1. Ta3Ti3Si4 (space group No. 38): HSE06 hybrid DFT computed band gap 0.0 eV
2. Cs2CuAuCl2Br4 (space group I4/mmm), -3% uniaxial strain along [100]: PBE0 computed band gap 1.8 eV
3. AsOFCl2 (space group No. 14), at 4 GPa: DFT-LDA computed band gap 3.0 eV
4. Ni2IrWGe2 (space group No. 99): HSE06 hybrid DFT computed band gap 0.0 eV
5. Sr2TeI2 (space group No. 166): DD-RSH-CAM computed band gap 4.5 eV
6. ordered Ga0.5Al0.5Te0.375Se0.125S0.5 (space group No. 156), -3% uniaxial strain along [11-20]: HSE06+D3 computed band gap 1.3 eV
7. ordered SnS1.5Se0.25Te0.25 (space group No. 160), +3.6% shear strain between [11-20] and [0001]: HSE06 hybrid DFT computed band gap 1.0 eV
8. As2Ge3S3Te3 (space group No. 160): HSE06 hybrid DFT computed band gap 0.0 eV
9. ZrRh (space group Pm-3m): vdW-DF-cx computed band gap 0.0 eV; vs experiment: ZrRh (phase not stated): band gap 0 eV (a metal, no gap)
10. Ca4H6BrCl (space group C2/m), +1.5% uniaxial strain along [010]: optB88-vdW computed band gap 1.8 eV
11. Ir2Mo3Nb4 (space group No. 164): HSE06 hybrid DFT computed band gap 0.0 eV
12. CdCu2SiSe2Te2 (space group No. 5), -1% uniaxial strain along [001]: HSE06 hybrid DFT computed band gap 1.4 eV
13. beta-NaFeO2-type zinc germanium nitride, +0.75% uniaxial strain along [100]: TM computed band gap 1.9 eV; vs experiment: unstrained ZnGeN2 (beta-NaFeO2-type orthorhombic, Pna21): band gap 3.4 eV (powder, UV-vis diffuse reflectance)
14. Mg2AsN3 (space group Cmc21), +2.25% shear strain between [100] and [001]: DD-r²SCANH computed band gap 4.9 eV
15. ordered Sc0.25Ga0.25Al0.5N (space group No. 8): GW (G0W0 from HSE06) computed band gap 5.0 eV
16. C3H7NO2 (space group No. 2): HSE06+D3 computed band gap 7.4 eV